Calculations on Ir11 Ru1 (P-1) with r2SCAN yield a formation energy per atom of -0.02 eV per atom. With r2SCAN+rVV10, we obtain for As4 Rh1 (P1) a formation energy per atom of -0.34 eV per atom. Calculations on Ga1 Nb1 O6 W1 (P4/nmm) with r2SCAN yield a formation energy per atom of -2.20 eV per atom. With r2SCAN, we obtain for Ca1 Co1 Te4 Zn2 (Pmn2₁) a formation energy per atom of -0.64 eV per atom. Calculations on Ba1 In2 O4 (Fd-3m) with r2SCAN yield a formation energy per atom of -2.11 eV per atom. Calculations on Ba1 La1 O5 Sb1 (C2/m) (spin polarisation off) with r2SCAN yield a formation energy per atom of -2.73 eV per atom. Calculations on Al1 Gd1 O2 (P-3) with r2SCAN yield a formation energy per atom of -3.00 eV per atom. In experiments on Cu2O(SO4) (C2/m), the formation enthalpy is -917 kJ/mol (powder, 298.15 K, HCl solution calorimetry). With r2SCAN+U, we obtain for copper(II) oxysulfate (P4₃2₁2) a formation energy per atom of -1.16 eV per atom. With r2SCAN, we obtain for Ir1 Mn1 Os1 Sn1 (F-43m) a formation energy per atom of -0.07 eV per atom. Calculations on TmFePt6 (P4/mmm) with r2SCAN yield a formation energy per atom of -0.72 eV per atom. As measured, MnO (cubic, Fm-3m) has a formation enthalpy of -385.1 kJ/mol (298 K). With r2SCAN+U, we obtain for MnO (P21/c) a formation energy per atom of -1.93 eV per atom. Calculations on Ba1 Pt5 Sr3 (Cmcm) with r2SCAN yield a formation energy per atom of -0.83 eV per atom. With r2SCAN+U, we obtain for Cu3Fe8GeO16 (P-4m2) a formation energy per atom of -1.46 eV per atom. Calculations on Ti2TcO6 (P21/c) with r2SCAN+U yield a formation energy per atom of -2.78 eV per atom. With r2SCAN, we obtain for Ba2 Cr1 S4 (Pnma) a formation energy per atom of -1.77 eV per atom. With r2SCAN+rVV10, we obtain for Nb1 Sb1 Se4 (Cmc2₁) a formation energy per atom of -0.60 eV per atom.